Compound  Symmetry  Case  experimental value  Theory  Remark  Result
AgCd2AtO6  R3  -  -  r2SCAN  -  states at Fermi level with spin-orbit coupling 0.19 per eV per atom
zincblende cadmium telluride  F-43m, no. 216  substitutional F on the Te site (FTe)  -  HSE06  -  metastable transition level above valence band (0/-1) 0.98 eV; metastable transition level below conduction band (0/-1) 0.53 eV
SrSnO3  Imma  (121) surface, ending in 2 O over O, from the bulk band edges  SrSnO3 (Pnma): ionisation energy 7.923 eV (film, 11 nm, in situ UPS)  r2SCAN  -  ionization potential 6.8 eV
monoclinic LiO8(011) surface  P2/m, no. 10  O termination above O, O, O, O and Li  -  r2SCAN+rVV10  -  work function 5.2 eV
hexagonal BiO19Ta7  P-6c2, no. 188  Ta-on-Bi antisite (TaBi)  -  r2SCAN with HSE06 band edges  -  zero phonon line (hole capture at charge +1) 3.53 eV; relaxation energy (hole capture at charge +1) 0.70 eV; mean phonon energy (hole capture at charge +1) 79 meV; lower bound on the Huang Rhys factor (hole capture at charge +1) 8.8; classical barrier to nonradiative capture (hole capture at charge +1) 2.86 eV; emission peak if radiative (hole capture at charge +1) 2.83 eV
triclinic AgInS5Zn3  P1, no. 1  vacant S site (VS), site 1a at 0.39 0.02 0.99  -  HSE06  further charges may be stable  transition level above valence band (+2/0) 0.85 eV; transition level below conduction band (+2/0) 1.55 eV
orthorhombic Ba2GeLaSe5(010) surface  Cmc21, no. 36  Se termination above Se  -  r2SCAN+rVV10  -  outer atoms move out from slab middle (Se) -0.05 Å
SrY2Si3O10  P21/m  neutral Si vacancy, site 4f at 0.3 0.56 0.7, Si-rich  -  r2SCAN  -  change of net moment 0.0 μB
triclinic NaP15(1-10) surface  P-1, no. 2  half a layer of Na termination above P, from the bulk band edges  -  HSE06  -  electron affinity 3.1 eV
monoclinic FLuO3Se  P21/m, no. 11  vacant F site (VF), in the growth that favours it most  -  r2SCAN with HSE06 band edges  further charges may be stable  formation energy with Fermi level at valence band top (charge +1) -0.30 eV; formation energy with Fermi level at valence band top (charge 0) 3.70 eV
YCuSe2  C2/m  interstitial H  -  r2SCAN with HSE06 band edges  -  transition level above valence band (+1/-1) 0.89 eV; transition level below conduction band (+1/-1) 1.08 eV
orthorhombic O4SiV2(110) surface  Pnma, no. 62  2 O termination above SiO, O, V and 2 V  -  r2SCAN+U  -  moment within spheres of topmost atoms (V) 2.14 μB
Sr3Fe2O5  Cmmm  (110) surface, ending in half a plane of Sr over O, from the bulk band edges  -  r2SCAN+U  -  ionization potential 3.5 eV
monoclinic yttrium pentaphosphate (YP5O14)  C2/c, no. 15  substitutional F on the O site (FO), site 8f at 0.08 0.07 0.09, in the growth that favours it most  -  r2SCAN with HSE06 band edges  -  formation energy with Fermi level in mid gap 0.96 eV
tetragonal silver orthosilicate (Ag4SiO4)  P42/n, no. 86  O self-interstitial (O_i), in equilibrium with the phases into which the crystal would decompose  -  r2SCAN with HSE06 band edges  -  formation energy with Fermi level in mid gap 1.25 eV
tetragonal ordered Mg0.5Zn0.5Se  P-4m2, no. 115  H in an interstitial position (H_i)  -  r2SCAN+rVV10 with HSE06 band edges  -  transition level above valence band (+1/-1) 1.75 eV; transition level below conduction band (+1/-1) 1.19 eV
tetragonal yttrium palladium borocarbide (YPd2B2C)  I4/mmm, no. 139  (101) face, Y termination above Pd  -  r2SCAN  -  work function 2.8 eV
defect chalcopyrite zinc aluminum telluride  -  Te-on-Zn antisite (TeZn)  -  DD-RSH-CAM  -  transition level above valence band (-1/-2) 1.69 eV; transition level below conduction band (-1/-2) 1.01 eV
monoclinic AgAs3Rb2Se6  P21/c, no. 14  vacant Ag site (VAg)  -  r2SCAN+rVV10 with HSE06 band edges  further charges may be stable  transition level above valence band (0/-1) 0.58 eV; transition level below conduction band (0/-1) 1.56 eV
Mo2C  P-31m  (11-21) surface, ending in C over 3 Mo  Mo2C (phase not stated): work function 4.74 eV  r2SCAN  -  work function 4.7 eV
trigonal As2CaO6(0001) surface  P-31m, no. 162  half a layer of Ca termination above 3 O  -  r2SCAN  -  filled surface states above valence top 0.27 eV; empty surface states below conduction bottom 0.32 eV; tensile surface stress averaged over directions -1.4 N/m
triclinic ordered Hf0.875Zr0.125O2(001) surface  P-1, no. 2  2 O termination above 2 Hf, 2 O, 2 O and HfZr, from the bulk band edges  -  HSE06  -  ionization potential 7.6 eV
rhombohedral BiInSe3  R3m, no. 160  H in an interstitial position (H_i)  -  HSE06  -  transition level above valence band (+1/0) 1.22 eV; transition level below conduction band (+1/0) 0.00 eV
NpPd2Si2  I4/mmm  (101) surface, ending in half a plane of Np over Pd  -  r2SCAN  -  outer atoms move out from slab middle (Np) -0.28 Å